First-principles data

formula & space group & case & theory & remark & result & experiment \\
\hline
Os₆Mo₂CrSi₃ & Immm & at the lattice parameters of CrMo₂Fe₆Si₃ & r2SCAN & doubtful: it relaxed to a cell whose proportions differ from the given one's by over 8% & density of states within about 0.4 eV of the Fermi level 0.553 states/eV per atom; spin polarisation near the Fermi level 5.83 %; largest spin moment on one atom 2.001 μB & - \\
ordered Cd₀.₇₅Hg₀.₂₅S & P4̄3m & - & HSE03 & - & computed band gap 1.45 eV & - \\
Zn₂La₃ & I4/mmm & - & HSE06 & - & energy of formation -0.28 eV per atom & - \\
SnSi4Ge2C & Cm & -4.5% biaxial strain in the (001) plane & HISS & - & computed band gap 0.00 eV & - \\
HfBa₂OS₃ & Immm & - & optB88-vdW & - & volume 24.4 Å³ per atom & - \\
Ni₂PtSc & P4/mmm & 10 GPa & SCAN & - & net moment 0.18 μB per atom & - \\
ZrTe & P4/nmm & -2.4% (001) biaxial strain & vdW-DF3-opt1 & - & mean in-plane stress, positive in tension -5.547 GPa & - \\
EuCu2Sn2 & C2/m & - & PBEsol & - & energy of formation -0.42 eV per atom & - \\
Ba4MgCd & P4/mmm & - & PBEsol & - & lowest optical phonon at the zone centre (negative if imaginary) 28.77 cm⁻¹ & - \\
LiNbO3-type TiMgO₃ & - & -1% axial strain in the [0001] direction & SCAN & - & volume 10.1 Å³ per atom & unstrained TiMgO3 (R-3): volume 10.25 Å³/atom (diffraction) \\
Pt₂SnS₄Se₂ & P3m1 & +1.5% axial strain in the [11̄00] direction & r2SCAN+D3(BJ) & - & volume 21.0 Å³ per atom & - \\
ScRu2P2 & I4/mmm & - & PBEsol & - & energy of formation -1.03 eV per atom & - \\
Ca2H2BrI & P4mm & - & PET-MAD-S 1.6+D3(BJ) (machine-learned potential) & - & elastic constant C44 20.24 GPa; Poisson's ratio (Hill average) 0.218; longitudinal speed of sound in a polycrystal 3.988 km/s; transverse speed of sound in a polycrystal 2.394 km/s; elastic Debye temperature 285.8 K & - \\
GaAuTi & F4̄3m & - & r2SCAN & without LO-TO splitting & top optical phonon 229 cm⁻¹ & - \\
ZnCuLaMg & Imm2 & - & HSE06 & - & volume 21.6 Å³ per atom & - \\
Al6As5Sb & P3m1 & -1.5% biaxial strain in the (0001) plane & PBEsol & - & energy relative to the unstrained cell 5.196 meV/atom; mean in-plane stress, positive in tension -2.324 GPa & - \\